Calculated properties

Crystal; Space group; Case; experimental value; Functional; Remark; Result
BaNiO2; Cmcm; +1.2% shear strain between [001] and [010]; -; r2SCAN; without LO-TO splitting; highest zone-center phonon frequency 604 cm⁻¹
monoclinic MgZnSi2As4; #7; -; -; PBEsol; -; lowest optical phonon at the zone centre (negative if imaginary) 55.15 cm⁻¹
hexagonal Mo4GaGeC2; #187; -; -; PET-OMat-S (machine-learned potential); -; volume 13.4 Å³ per atom
hexagonal Ti5Zr; #189; same cell size and shape as Ti5Ta; -; r2SCAN; -; density of states within about 0.2 eV of the Fermi level 0.964 states/eV per atom
rhombohedral CsKTe; #166; -; -; r2SCAN+D4; -; "lowest optical phonon at the zone centre (negative if imaginary) 29.96 cm⁻¹; mean electronic relative permittivity 3.312; long-wavelength refractive index (mean over directions) 1.820; birefringence (extraordinary less ordinary index) -0.012"
hexagonal TiNbCAs; #187; -; -; PBEsol; -; volume 13.4 Å³ per atom
tetragonal VCrNi8; #83; -1.2% (001) biaxial strain; -; PBEsol; without LO-TO splitting; highest zone-center phonon frequency 290 cm⁻¹
cubic MnGa4; #229; under biaxial strain of +2% in the (001) plane, other dimensions fixed; MnGa4 (Im-3m): ordered moment 0.8 μB (for Mn, at 1.5 K, by neutron powder diffraction, on a polycrystal); OFR2; -; "density of states within about 0.4 eV of the Fermi level 0.308 states/eV per atom; largest spin moment on one atom 1.577 μB"